Simulation summary

1. C₃₀H₃₀N₄O₈ (space group P1̄, triclinic): r2SCAN+rVV10 cell volume per atom 8.8 Å³ per atom
2. Pa₄SrO₁₀ (space group I4/mmm, tetragonal): r²SCAN cell volume per atom 13.7 Å³ per atom
3. SnCu₂Pd₉ (space group P4/mmm, tetragonal): r²SCAN cell volume per atom 14.8 Å³ per atom
4. Ga₁₂Mn (space group Im3̄m, cubic): r²SCAN cell volume per atom 17.6 Å³ per atom
5. Cu₅Pd₄Ge (space group P1̄, triclinic): r²SCAN cell volume per atom 13.2 Å³ per atom
6. CdPbOF₂ (space group Cmcm, orthorhombic): r2SCAN+rVV10 cell volume per atom 15.4 Å³ per atom
7. CuBiNaBr₅ (space group C2/c, monoclinic): r2SCAN+rVV10 cell volume per atom 30.7 Å³ per atom
8. Rh₃Tm₂Ge₅ (space group C2/c, monoclinic): r²SCAN cell volume per atom 17.4 Å³ per atom
9. K3SnSe3 (space group P21/c): r2SCAN+rVV10 cell volume per atom 32.8 Å³ per atom
10. BiCdSb (space group P1, triclinic): r2SCAN+rVV10 cell volume per atom 28.9 Å³ per atom
11. C17H20F2N4O3S (space group P1): r2SCAN+rVV10 cell volume per atom 8.8 Å³ per atom; vs measured: volume = 9.35 Å³/atom (293 K, diffraction)
12. K2PtPaO6 (space group Fm-3m): r²SCAN cell volume per atom 14.1 Å³ per atom
13. FeMnMg₁₄O₁₆ (space group P4/mmm, tetragonal): r2SCAN+U cell volume per atom 9.5 Å³ per atom
14. ZnAgF₄ (space group P2₁/c, monoclinic): r²SCAN cell volume per atom 12.9 Å³ per atom
15. Au₈Ni₄Ba (space group I4/mmm, tetragonal): r²SCAN cell volume per atom 17.1 Å³ per atom
16. SnAu₃Ba₂Ge₄ (space group P4̄m2, tetragonal): r²SCAN cell volume per atom 23.6 Å³ per atom
17. AgNiLa₆ (space group I4/mmm, tetragonal): r²SCAN cell volume per atom 31.6 Å³ per atom
18. ZrPt9Sn2 (space group P4/mmm): r²SCAN cell volume per atom 16.3 Å³ per atom
19. Sc₂SbS (space group R3̄m, rhombohedral): r²SCAN cell volume per atom 21.3 Å³ per atom
20. Sc6RuIn5 (space group Cmmm): r²SCAN cell volume per atom 21.1 Å³ per atom
21. Tl2InGaSe4 (space group I-4): r2SCAN+rVV10 cell volume per atom 29.0 Å³ per atom
22. SnZrMg₂ (space group P4/mmm, tetragonal): r²SCAN cell volume per atom 21.2 Å³ per atom
23. BiFe₂La₅ (space group Fmmm, orthorhombic): r²SCAN cell volume per atom 30.5 Å³ per atom
24. UNpZr2N4 (space group P2/m): r²SCAN cell volume per atom 13.4 Å³ per atom
25. UCe₂Cs₂S₆ (space group C2/m, monoclinic): r2SCAN+rVV10 cell volume per atom 33.4 Å³ per atom
26. NbTa₂TiB₄ (space group Pmm2, orthorhombic): r²SCAN cell volume per atom 11.1 Å³ per atom
27. In₄Br₇ (space group C2/c, monoclinic): r2SCAN+rVV10 cell volume per atom 34.0 Å³ per atom; vs measured: In4Br7 (R-3m): volume = 35.09 Å³/atom (diffraction)
28. Au₂CaS₂ (space group I4₁/amd, tetragonal): r²SCAN cell volume per atom 22.3 Å³ per atom
29. AgPd₈Sr₃ (space group R3m, rhombohedral): r²SCAN cell volume per atom 19.4 Å³ per atom
30. Rh₄Sc₅La (space group P4/mmm, tetragonal): r²SCAN cell volume per atom 19.2 Å³ per atom
31. Pt₉CoSc₂ (space group P4/mmm, tetragonal): r²SCAN cell volume per atom 15.3 Å³ per atom
32. PuMgTlO₆ (space group P4₂nm, tetragonal): r²SCAN cell volume per atom 13.0 Å³ per atom